Computed values

tetragonal K2V3O8 (space group P4bm) by PBE+U => largest spin moment on one atom 1.020 μB; vs observed: ordered moment 0.72 μB (single crystal, for V, 1.6 K, single-crystal neutron diffraction)
trigonal CoZnO2 (space group P3m1) by TPSS (remark: not the ground state) => largest spin moment on one atom 2.539 μB
RuFeBr6, sheet, +0.8% biaxial strain in its plane by HSE (remark: doubtful) => largest spin moment on one atom 3.993 μB
orthorhombic TiRuO4 (space group Pmn2_1), -1.5% strain applied along the [001] axis by GGA-PBE => largest spin moment on one atom 0.127 μB
monoclinic Ni2HfO4 (space group P2_1) by PBE+U => largest spin moment on one atom 1.820 μB
trigonal Eu3Ga4Si6 (space group P-3m1) by PBE+U => largest spin moment on one atom 6.710 μB
hexagonal Fe3GeC2 (space group P6_3/mmc) by GGA-PBE => largest spin moment on one atom 1.570 μB
tetragonal SnNiPF (space group P4/mmm) by HSE => largest spin moment on one atom 1.030 μB